Simulation summary

According to BLYP, Pd2SiGe(010) in No. 26 (film thickness 6.2 Å) has an E_vac − EF of 3.85 eV.

At the PBEsol level, NbW2Mo2 in No. 42 shows a DOS within ~0.2 eV of EF of 0.478 states/eV per atom.

According to PBE, Zr2PtNi in No. 11 has a V/N of 18.2 Å³ per atom.

According to MACE-MPA-0 (machine-learned potential), Al2B2SbP3 in No. 42 has a vL (polycrystal) of 6.269 km/s, a transverse acoustic velocity vT in polycrystalline form of 3.240 km/s and a Debye temperature from elastic constants of 415.9 K.

At the PW91 level, BaAu2PbO4(010) in No. 12 (film thickness 5.7 Å) (remark: doubtful: it includes the strain energy of another functional's geometry) shows a specific surface energy of 0.48 J m⁻².

According to PBEsol, Ga3Al2N5 in Cm has a V/N of 11.0 Å³ per atom.

At the PBE+D3(BJ) level, a neutral sulfur vacancy defect (Vac_S) (site 1 of 5) in W4S5Se3 in No. 156 (36-site supercell) shows an average nearest-neighbor outward relaxation at the defect site of -0.043 Å and a largest atomic shift in the host crystal of 0.045 Å.

At the rSCAN level, CaCu5-type YNi5 shows a V/N of 13.2 Å³ per atom. Experimentally, it has a volume of 13.58 Å³/atom (diffraction).

At the PBE level, substitutional hafnium on the zirconium site (Hf_Zr) (3-fold site) in ZrWN2 in No. 143 (substitution level 1/9) (remark: doubtful: it includes the strain energy of another functional's geometry) shows a substitution energy E_sub of 0.13 eV.

At the MACE-MPA-0 (machine-learned potential) level, substitutional aluminum on the silicon site (Al_Si) (site 1 of 3) in SnSiGe2 in No. 6 (substitution level 1/6) shows a substitution energy E_sub of -0.04 eV.

At the PBEsol level, a (110) film of Rh (about 8 Å thick, with Fe for the outermost Rh) shows a magnetization M of 1.20 μB/atom.

At the PBEsol level, Zn substituting for Li in LiMgVO4 in Cmcm (1 in 4) shows a substitution energy E_sub of 2.89 eV.

At the MACE-MPA-0+D3(BJ) (machine-learned potential) level, a neutral tin vacancy defect (Vac_Sn) in Ba2TiSnO6 in No. 38 (40-site supercell, all Δμ = 0 relative to the elemental phases) shows a ΔEf of 9.70 eV.

At the PBE level, substitutional antimony on the carbon site (Sb_C) in CSi3 in No. 160 (substitution level 1/7) (remark: doubtful: it includes the strain energy of another functional's geometry) shows a substitution energy E_sub of 0.08 eV.

At the SevenNet-0 (machine-learned potential) level, La2NbCrGe6 in No. 164 shows a ΔEf of -0.59 eV atom⁻¹.

According to r2SCAN, a sheet of Sn3GeS2Se6 (remark: doubtful: it includes the strain energy of another functional's geometry) has a ΔEf of -0.35 eV atom⁻¹.

According to PBEsol, NiAs-type CrSb in P63/mmc (remark: doubtful: it includes the strain energy of another functional's geometry) has a ΔEf of 0.18 eV atom⁻¹. In experiments on it, the formation enthalpy is -6 kJ/mol, or -0.031 eV per atom (give or take 0.028, at 298 K, by direct synthesis calorimetry).

According to PBEsol, the (100) surface of Pb3STe2 in I4/mmm (4.5 Å film) has an ionization potential (IP) of 4.76 eV.

According to PET-MAD-S 1.6 (machine-learned potential), B20 RuSi(001) (film thickness 7.1 Å) has a specific surface energy of 2.34 J m⁻².

According to LDA, GeSiS2Se2 in No. 5 has an a-axis length of 7.751 Å, a lattice parameter b of 9.156 Å and a unit cell dimension c of 5.416 Å.

According to PBEsol, a neutral titanium vacancy defect (Vac_Ti) in HfZrTiN3 in No. 107 (30-site supercell, all Δμ = 0 relative to the elemental phases) has a ΔEf of 2.41 eV.

At the PBE level, substitutional tellurium on the phosphorus site (Te_P) (site 1 of 3) in a sheet of GeP (substitution level 1/18) (remark: doubtful: it includes the strain energy of another functional's geometry) shows a substitution energy E_sub of 0.95 eV.

At the PBEsol level, MgSiO3 in No. 12 shows a static dielectric constant κ of 7.5. In the lab, MgSiO3 (enstatite, Pbca) shows a static permittivity of 8.23 (natural mineral).

At the PBE level, a (111) film of TiH2 (about 8 Å thick, with Cl for the outermost H) shows an out-of-plane distance between the outermost atoms of 8.561 Å and a substituent–host nearest-neighbor distance in the film of 2.433 Å.

At the PBE level, a (0001) film of Ge3N4 (about 8 Å thick, with Sb for the outermost N) shows a mean nearest-neighbour distance of 1.928 Å, an out-of-plane distance between the outermost atoms of 9.018 Å and a substituent–host nearest-neighbor distance in the film of 3.049 Å.

According to LDA, bcc Ra has a DOS within ~0.2 eV of EF of 1.143 states/eV per atom and a mean Fermi velocity ⟨vF⟩ of 3.581 10⁵ m/s.

According to LDA, a sheet of BN in P-6m2 (3 layers) has an EA of 1.75 eV. Experimentally, BN (cubic, F-43m) has an electron affinity of -0.3 eV.

According to PW91, Al substituting for Sb in Pd2InSb in P4/mmm (25% Al) has a DOS within ~0.4 eV of EF of 0.343 states/eV per atom.

According to SevenNet-l3i5 (machine-learned potential), substitutional tantalum on the zirconium site (Ta_Zr) (site 2 of 3) in HfZr3CN3 in No. 160 (substitution level 1/12) has a substitution energy E_sub of 1.01 eV.

According to r2SCAN, GaAlAs2 in No. 156 has an a-axis length of 4.000 Å and a unit cell dimension c of 19.78 Å.

According to PBEsol, wurtzite ZnS(10-10) (film thickness 6.6 Å) has a theoretical band-gap energy of 2.38 eV. In the lab, bulk ZnS (2H, P63mc) shows a band gap of 3.91 eV (2 K, gap at Gamma).

At the r2SCAN level, substitutional nitrogen on the oxygen site (N_O) (site 3 of 3) in RuIr3O8 in No. 12 (N doping level: 12.5%) shows an a-axis length of 9.014 Å, a lattice parameter b of 6.308 Å, a unit cell dimension c of 4.504 Å, an average nearest-neighbor distance at the 3-coordinate dopant site of 1.933 Å and a ΔV/V (per-atom volumes) of -0.019 %.